Computed values

Crystal  Space group  System  Method  Result  experimental value
B1 hafnium nitride  -  -1% [001] uniaxial strain  DFT (PBE)  lowest zone-center optical phonon frequency (negative if imaginary) 482.9 cm^-1  -
α-titanium  -  +1.5% [0001] uniaxial strain  EAM (force field)  lowest zone-center optical phonon frequency (negative if imaginary) 140.9 cm^-1  -
matlockite-type BaFBr  P4/nmm  -1.2% uniaxial strain along [110]  DFT (PBEsol)  lowest zone-center optical phonon frequency (negative if imaginary) 72.88 cm^-1; ⟨ε_∞⟩ 3.384; polarization-averaged long-wavelength refractive index 1.840  unstrained BaFBr (P4/nmm): refractive index = 1.724 (powder, at 589 nm, along c, grain immersion in white light)
NaIrSi3  I4mm  -  DFT (PBEsol)  lowest zone-center optical phonon frequency (negative if imaginary) 145.7 cm^-1  -
Nb3CB2  Amm2  -  PET-OMAD-S (machine-learned potential)  lowest zone-center optical phonon frequency (negative if imaginary) 91.57 cm^-1  -
Cd4ZnTe5  R3m  -  Stillinger-Weber (force field)  lowest zone-center optical phonon frequency (negative if imaginary) 28.42 cm^-1  -
MnP-type nickel monosilicide  Pnma  +3% (001) biaxial strain  DFT (PBE)  lowest zone-center optical phonon frequency (negative if imaginary) 142.9 cm^-1  -
WNbCrN3  Imm2  -  SevenNet-0 (machine-learned potential)  lowest zone-center optical phonon frequency (negative if imaginary) -78.20 cm^-1  -
hcp rhenium  P63/mmc  ε = +1.6% along [1-100], all other strain components zero  PET-OMat-S (machine-learned potential)  lowest zone-center optical phonon frequency (negative if imaginary) 103.9 cm^-1  -
2H-aluminum nitride  -  -1.6% (10-10) biaxial strain  DFT (PBEsol)  lowest zone-center optical phonon frequency (negative if imaginary) 234.6 cm^-1; ⟨ε_∞⟩ 4.527  unstrained AlN (P63mc): electronic permittivity = 4.6
LiAgGa2  Fm-3m  -  DFT (PBE)  lowest zone-center optical phonon frequency (negative if imaginary) 112.3 cm^-1  -
ZrSnS4  P2/m  ε = +2% along [001], all other strain components zero  PBE+D3(BJ)  lowest zone-center optical phonon frequency (negative if imaginary) 38.56 cm^-1  -